[r²SCAN+rVV10] trigonal K3Na(SeO4)2: net magnetic moment = 0.00 μB per atom
[r²SCAN] cementite (Fe3C): volume = 9.6 Å³ per atom [measured: volume 9.66 Å³/atom (60 K, diffraction)]
[HSE06] AgMg2GaTe4 (space group I-42m): calculated least direct gap = 2.13 eV, calculated band gap with spin-orbit coupling = 1.89 eV
[r²SCAN] LaP3O9 (space group C222_1): volume = 14.0 Å³ per atom [measured: volume 13.90 Å³/atom (diffraction)]
[r²SCAN] Mg3InN (111) surface (space group Pm-3m): surface energy = 1.03 J/m²
[r²SCAN] Sr2ZnSi3 (space group Fmmm): calculated band gap = 0.00 eV
[r²SCAN] ThFe2Al (space group Pmma): largest atomic moment = 2.57 μB, magnetisation = 0.00 T, size of the spin polarisation at Fermi level = 0.00 %, lead of parallel spins over the best other order = -15 meV per magnetic atom
[r²SCAN] Lu31SbO32(O2)16 (space group Cm): density = 9.35 g/cm³, energy above competing phases = 67 meV/atom, cohesive energy = 6.44 eV/atom
[HSE06] Ag4SiO4 (space group P42/n): net magnetic moment = 0.00 μB per atom
[r²SCAN] Zn4Si2O7(OH)2·H2O (space group Imm2): binding energy of a hydrogen-like donor = 237.0 meV, orbital radius of a hydrogen-like donor = 5.6 Å, static permittivity that screens a point charge = 5.8
[G0W0@r²SCAN (with r²SCAN's spin-orbit coupling added)] Cd2SnSe4 (space group I-4): calculated least direct gap by G0W0 with spin-orbit coupling = 1.80 eV, calculated excess of the least direct gap over the band gap by G0W0 with spin-orbit coupling = 0.00 eV
[r²SCAN] NdCoAl4 (space group Pmma): volume = 17.5 Å³ per atom
[r²SCAN] ScMnRh2 (space group P4/mmm) (remark: 50% if the elements aren't told apart): share of the equilibrium shape on its main form of face = 30 %
[r²SCAN] Tl3TaSe2S2 (space group Fmm2): volume = 30.4 Å³ per atom
[r²SCAN] Zr8O2N3 (space group C2/m): formation energy = -1.80 eV per atom
[HSE06+D3] In2BiP (space group I-42d): density = 6.52 g/cm³, energy above competing phases = 69 meV/atom